DFT results

U2N2Te (No. 139) was studied in GGA-PBEsol, where its density of states N(E) averaged over approximately E_F ± 0.2 eV equals 1.451 states/eV per atom, its spin polarization P close to the Fermi level equals 97.97 % and its largest single-site spin moment (m_max) equals 1.462 μB.

Within rev-vdW-DF2, HfTiS2Se2 (No. 6) is found to have a density of states N(E) averaged over approximately E_F ± 0.2 eV of 0.127 states/eV per atom.

Measurements on TiFe2Si (full Heusler L2_1, Fm-3m) find a band gap of 0.4 eV (film, 300 K, optical absorption). TiFe2Si (Fm-3m) was studied in HSE, where its theoretical energy gap equals 2.0 eV.

Within r²SCAN, Co2Pt2Ni3 (R3m) is found to have a magnetization M of 1.0 μB/atom.

Within GGA-PBEsol, the Ge3SSeTe (010) surface (No. 8) (9.9 Å thin film) is found to have a surface energy per unit area of 0.4 J m⁻².

Within MS-PBEl, the InAl2Sb3 (100) surface (No. 5) (20.0 Å thin film) is found to have a valence band maximum below the vacuum level of 4.8 eV.

Au7Zn2Ga2 (No. 44) was studied in HSE, where its density of states N(E) averaged over approximately E_F ± 0.4 eV equals 0.239 states/eV per atom.

Within GGA-PBEsol, Cl substituting for O (6-fold site) in BaLa2PdO5 (P4/mbm) (1 in 20) is found to have a net spin magnetization integrated over the cell of 1 μB and a largest single-site spin moment (m_max) of 0.552 μB.

the CaYRhGa (010) surface (No. 38) (8.1 Å thin film) was studied in BEEF-vdW, where its work function equals 3.2 eV.

A (010) film of Y2Ni2Sn (about 11 Å thick, with Pt for the outermost Ni) was studied in HISS, where its density of states N(E) averaged over approximately E_F ± 0.2 eV equals 0.430 states/eV per atom.

the Ag8Al (100) surface (No. 139) (17.1 Å thin film) was studied in r²SCAN, where its work function equals 4.1 eV.

Within HSE, Li substituting for Zn (Li_{Zn}) (site 2 of 3) in Ca2Zn4Ga3Al (No. 115) (1/16 substitution) is found to have a density of states N(E) averaged over approximately E_F ± 0.4 eV of 0.302 states/eV per atom.

Within PBEsol+DMFT, Br substituting for O (Br_{O}) (2-fold site) in MgV2O6 (No. 12) (1/36 substitution) is found to have a largest long-lived d-shell local moment in the paramagnetic state of 0.943 μB and a largest instantaneous d-shell magnetic moment of 1.639 μB.

Within PBEsol+SOC, the WCo3Al2 (110) surface (No. 123) (3.9 Å thin film) is found to have a theoretical energy gap of 0.0 eV.

HfZr2TiS4O4 (No. 5) was studied in rMS-RPBEl, where its hole effective mass (harmonic mean over directions) equals 0.345 m₀.

Within HSE, Li substituting for Ga in MgPd2Ga (P4/mmm) (1 in 8) (remark: doubtful: it relaxed to a cell whose proportions differ from the given one's by over 8%) is found to have a substitutional energy of 0.2 eV.

Within r²SCAN, Ga substituting for In in Mg3Pd4In2 (P-3m1) (1 in 8) is found to have a substitutional energy of 0.0 eV.

Within GGA-PBEsol, a neutral Mg vacancy (next to 1 Ir, 3 Mg and 3 Pd) in Mg6IrPd2 (P-3m1) (36-atom cell, from the pure elements) is found to have an E_f of 0.6 eV.

A (101) film of BaCaAsF (slab thickness of about 8 Å, indexed in the ordered cell, Ca atoms nearest the surface replaced with Zn) was studied in GGA-PBEsol, where its average nearest-neighbour interatomic distance equals 2.596 Å, its vertical distance between the top and bottom atoms equals 7.369 Å and its substituent–host nearest-neighbor distance in the film equals 2.534 Å.

Within DSH, Cs2Cu2Cd2SeS3 (No. 8) is found to have a theoretical energy gap of 4.0 eV.

A sheet of Sn4GeSSe9 (No. 8) (1 monolayer) was studied in rVV10 (remark: doubtful), where its EA equals 5.7 eV.

Within r2SCAN+D4, a neutral In vacancy defect (v_{In}) (site 3 of 3) in InAlN2 (No. 8) (supercell size: 32 atoms) is found to have a net spin magnetization integrated over the cell of 3 μB and a largest single-site spin moment (m_max) of 0.648 μB.

Within MACE-MPA-0 (machine-learned potential), the (101) surface of NbPt3Al2 (P4/mmm) (10.9 Å film) is found to have a surface energy per unit area of 1.7 J m⁻².

Ca2Pt7GaP3 (No. 22) was studied in GGA-PBEsol (remark: doubtful: it relaxed to a cell whose proportions differ from the given one's by over 8%), where its density of states N(E) averaged over approximately E_F ± 0.4 eV equals 0.341 states/eV per atom.